{"compound": "titania-II", "space_group": "#60", "measured": "TiO2 (Pbcn): band gap 3.18 eV (powder, nanostructure, valence-loss EELS and UV-VIS diffuse reflectance)", "method": "HSE06", "calculated E_g [eV]": 4.2}
{"compound": "double perovskite Ba2MgWO6", "space_group": "Fm-3m", "method": "G₀W₀@r2SCAN (with r2SCAN's spin-orbit coupling added)", "calculated min. direct gap (G0W0, incl. SOC) [eV]": 4.83, "calculated G0W0+SOC direct–fundamental gap difference [eV]": 0.07}